B3LYP run on yellow-phase CsSnI3 (No. 62) finished: calculated band gap Eg = 3.24 eV
revTPSS run on UO (Fm-3m) finished: a-axis length = 4.814 angstrom; vs observed: a = 4.93 Å (cF8)
GGA-PBEsol run on orthorhombic BeSiN2 finished: calculated minimum vertical gap between the valence and conduction bands = 5.12 eV
r²SCAN run on CaMn2O4 marokite finished: a-axis length = 3.163 angstrom, cell parameter along the b axis = 9.938 angstrom, cell length c = 9.669 angstrom; vs observed: a = 3.158, b = 9.992, c = 9.674 Å (orthorhombic postspinel, 300 K, Pbcm setting, powder XRD, on the paper's own axes)
rev-vdW-DF2 run on CuHg(SeO3)2 (No. 14) finished: volume = 14.8 A^3/atom; vs observed: volume = 14.51 Å³/atom (293 K, diffraction)
PBE0 run on triclinic CuWO4 finished: spin magnetic moment of Cu = 0.77 μ_B; vs observed: ordered moment = 0.67 μB (triclinic cuproscheelite, for Cu)
GGA-PBE run on BaNd2ZnO5 (No. 140) finished: optical dielectric constant = 4.80
r²SCAN run on corundum-type Co4Nb2O9 finished: calculated band gap Eg = 0.95 eV